* Rb4F3Br in Pmmm: SevenNet-l3i5 (machine-learned potential) formation energy -2.42 eV per atom
* BaMg6Ag4 in P-6m2: HSE06 (remark: doubtful: it includes the strain energy of another functional's geometry) formation energy -0.18 eV per atom
* LaGa2 in Fd-3m: mBEEF density of states within about 0.2 eV of the Fermi level 0.535 states/eV per atom
* ZrCr2Pd9 in P4/mmm: TASK magnetic moment 0.58 μB per atom
* BaCaTe2 in P4/mmm: r²SCAN shear modulus (Hill average) 20.60 GPa, Young's modulus (Hill average) 51.67 GPa, elastic constant C11 61.25 GPa, elastic constant C12 32.41 GPa, elastic constant C13 11.91 GPa
* NbZr3Se6Te2 in P3m1: LDA (remark: doubtful: it includes the strain energy of another functional's geometry) formation energy -0.98 eV per atom
* Ag2S3 in Immm: HSE06 (remark: doubtful: it includes the strain energy of another functional's geometry) formation energy 0.38 eV per atom
* Ta2Ir in I4/mmm, +2% uniaxial strain along [001]: PBEsol computed band gap 0.00 eV
* VMoB2 in Pm: r²SCAN density of states within about 0.4 eV of the Fermi level 0.432 states/eV per atom
* Cd2Zn8Se3STe6 in Pm: r²SCAN computed smallest direct gap 0.567 eV
* Al2NbVO8 in Pmma, +1.2% biaxial strain in the (001) plane: PET-MAD-S 1.6 (machine-learned potential) volume 11.6 Å³ per atom
* LiCe2RuO6 in C2/m: SevenNet-l3i5 (machine-learned potential) shear modulus (Hill average) 24.08 GPa, Young's modulus (Hill average) 66.96 GPa, Poisson's ratio (Hill average) 0.390, longitudinal speed of sound in a polycrystal 4.484 km/s, transverse speed of sound in a polycrystal 1.902 km/s, elastic Debye temperature 279.0 K
* TaPtSi in Pnma: r²SCAN density 14.80 g/cm³, mean distance to the nearest neighbour 2.472 Å, lattice constant a 6.441 Å, lattice constant b 3.804 Å, lattice constant c 7.402 Å, mean distance from the Pt site to its 12 nearest neighbours 2.786 Å; vs lab value: a = 6.406, b = 3.805, c = 7.38 Å (powder XRD, on the paper's own axes)
* Os6BSi2 in P-62m: HSEsol density of states within about 0.2 eV of the Fermi level 0.469 states/eV per atom
* strontium iron niobate (Sr2FeNbO6) in C2/m, +2.4% uniaxial strain along [010], other dimensions held: PBEsol+DMFT (remark: not the ground state) largest lasting moment of a d shell in the paramagnet 4.691 μB, largest instantaneous moment of a d shell 4.720 μB
* Sn3PtSSe7 in Cm: evGW0@r2SCAN computed smallest direct gap 1.234 eV